Simulation summary

Hf2TiW3C2 [P3m1], +2.25% (0001) biaxial strain / SCAN / density of states within about 0.2 eV of the Fermi level 0.918 states/eV per atom
MgSnBi2 [P4/mmm] / optB88-vdW / density of states within about 0.2 eV of the Fermi level 0.525 states/eV per atom / mean Fermi velocity 8.682 10⁵ m/s
Sr2ZrPt3Sb4 [P-4m2], +1.2% (001) biaxial strain / r2SCAN / density of states within about 0.2 eV of the Fermi level 0.415 states/eV per atom / energy relative to the unstrained cell 2.030 meV/atom / mean in-plane stress, positive in tension 1.123 GPa
L12 TiPd3 [Pm-3m], -3% biaxial strain in the (111) plane, other dimensions held / AM05 / density of states within about 0.2 eV of the Fermi level 0.508 states/eV per atom / mean Fermi velocity 2.222 10⁵ m/s
SnGeCSi5 [P222], ε = +3% along [001], all other strain components zero / HSE06 / density of states within about 0.2 eV of the Fermi level 0.056 states/eV per atom
HfV2SiC4 [P3m1], at 16 gigapascals / optB88-vdW / density of states within about 0.2 eV of the Fermi level 0.638 states/eV per atom
Pt2NiAl3 [P-4m2] / HSE06 / density of states within about 0.2 eV of the Fermi level 0.347 states/eV per atom
B20 NiSi [P2_13], strained +1.5% in shear between [001] and [110] / r2SCAN / density of states within about 0.2 eV of the Fermi level 0.309 states/eV per atom / energy relative to the unstrained cell 0.641 meV/atom / shear stress 1.138 GPa
UNBr [P4/nmm] / r2SCAN+D3(BJ) (remark: doubtful) / density of states within about 0.2 eV of the Fermi level 0.554 states/eV per atom / spin polarisation near the Fermi level 100 %
RuAl2 [Fm-3m], lattice parameters set to PtAl2 values / SCAN+rVV10 / density of states within about 0.2 eV of the Fermi level 0.397 states/eV per atom / mean Fermi velocity 7.891 10⁵ m/s
Mn2GeAl [P4/mmm] / PBEsol / density of states within about 0.2 eV of the Fermi level 1.050 states/eV per atom / mean Fermi velocity 2.382 10⁵ m/s / spin polarisation near the Fermi level -81.26 % / largest spin moment on one atom 1.296 μB / magnetocrystalline anisotropy (positive for an easy axis) -0.043 meV/atom / magnetocrystalline anisotropy per volume (positive for an easy axis) -0.568 MJ/m³
TaNi7 [P-6m2] / mBEEF / density of states within about 0.2 eV of the Fermi level 1.357 states/eV per atom
Ta5Au [C2/m] / r2SCAN+SOC / density of states within about 0.2 eV of the Fermi level 0.741 states/eV per atom
MoCo2NiSi5 [Cm], +1% strain applied along the [001] axis / PBEsol / density of states within about 0.2 eV of the Fermi level 0.182 states/eV per atom / energy relative to the unstrained cell 0.959 meV/atom / uniaxial stress, positive in tension 2.329 GPa
PtAgCu2Al6 [P3m1] / HSE03+SOC / density of states within about 0.2 eV of the Fermi level 0.252 states/eV per atom
NaCl-type NpS, +2.4% (001) biaxial strain / HSE12s (remark: doubtful: the cells may be in different spin or electronic states, so their differences needn't come from the stated change) / density of states within about 0.2 eV of the Fermi level 1.066 states/eV per atom / spin polarisation near the Fermi level 69.63 % / largest spin moment on one atom 3.752 μB / energy relative to the unstrained cell -18.39 meV/atom / mean in-plane stress, positive in tension 3.008 GPa [expt.: unstrained NpS (Fm-3m): ordered moment = 0.7 μB (for Np)]
gray As [R-3m], at 0.5 GPa / HSE12s / density of states within about 0.2 eV of the Fermi level 0.048 states/eV per atom
V3GaC [Cmcm] / rSCAN / density of states within about 0.2 eV of the Fermi level 0.574 states/eV per atom
Ca2CuO3 [Immm], at 20 gigapascals / PBEsol+U / density of states within about 0.2 eV of the Fermi level 0.109 states/eV per atom
Ti3MoB4 [R-3m] / LDA / density of states within about 0.2 eV of the Fermi level 0.410 states/eV per atom
ZnRhSi2 [P4/nmm], +4.5% strain applied along the [010] axis / LDA / density of states within about 0.2 eV of the Fermi level 0.296 states/eV per atom / uniaxial stress, positive in tension 3.241 GPa
Ti6AgIn [Pm-3], at 1.5 gigapascals / r2SCAN+SOC (remark: doubtful: the average over energy may be far from the value at the Fermi level itself, and can even change the other way) / density of states within about 0.2 eV of the Fermi level 0.966 states/eV per atom
Sc4CoCu2Ga [R-3m] / PBEsol / density of states within about 0.2 eV of the Fermi level 0.623 states/eV per atom
MnPtGe [P6_3/mmc] / WC / density of states within about 0.2 eV of the Fermi level 0.598 states/eV per atom / spin polarisation near the Fermi level -23.46 % / largest spin moment on one atom 3.303 μB
Ti2MnFeIr2Al2 [P-4m2] / HSE06 / density of states within about 0.2 eV of the Fermi level 0.252 states/eV per atom / spin polarisation near the Fermi level -98.92 % / largest spin moment on one atom 1.778 μB
Na3MoO4 [I-42m], on the lattice of Na3CrO4 / LDA / density of states within about 0.2 eV of the Fermi level 0.449 states/eV per atom / spin polarisation near the Fermi level 54.09 % / largest spin moment on one atom 0.547 μB
NbCo2Pb [Fm-3m] / rMGGAC / density of states within about 0.2 eV of the Fermi level 0.405 states/eV per atom / mean Fermi velocity 2.973 10⁵ m/s / spin polarisation near the Fermi level 96.42 % / largest spin moment on one atom 1.514 μB
IrCuAl2 [Cmme], ε = -2.4% along [010], all other strain components zero / rMS-RPBEl / density of states within about 0.2 eV of the Fermi level 0.083 states/eV per atom
NbAu2Co [P4/mmm], on the lattice of NbIr2Co / PBEsol / density of states within about 0.2 eV of the Fermi level 1.582 states/eV per atom / mean Fermi velocity 2.050 10⁵ m/s / largest spin moment on one atom 0.000 μB
Sc5Bi4S [I4/mmm], on the lattice of Sc5Sb4S / HLE17 / density of states within about 0.2 eV of the Fermi level 0.325 states/eV per atom
RuPt2Ni2Ga5 [P4mm], at 2 GPa / PBEsol / density of states within about 0.2 eV of the Fermi level 0.420 states/eV per atom
Ni2Pt [P-3m1] / WC / density of states within about 0.2 eV of the Fermi level 1.566 states/eV per atom / mean Fermi velocity 2.809 10⁵ m/s / spin polarisation near the Fermi level -73.01 % / largest spin moment on one atom 0.736 μB